rVV10 gives LaIn2SbTe6 (Pm) a V/N of 37.8 A^3/atom.
r²SCAN+D3(BJ) gives Ta2Se (P4/nmm) (+0.8% uniaxial strain along [100]) a V/N of 18.7 A^3/atom. Experiment gives unstrained Ta2Se (P4/nmm) a volume of 18.67 Å³/atom (diffraction).
LDA gives InAl3Sb4 (No. 121) a V/N of 29.8 A^3/atom.
LDA gives CaO (P63/mmc) a V/N of 13.1 A^3/atom. As measured, CaO (Fm-3m) has a volume of 13.94 Å³/atom (298 K, diffraction).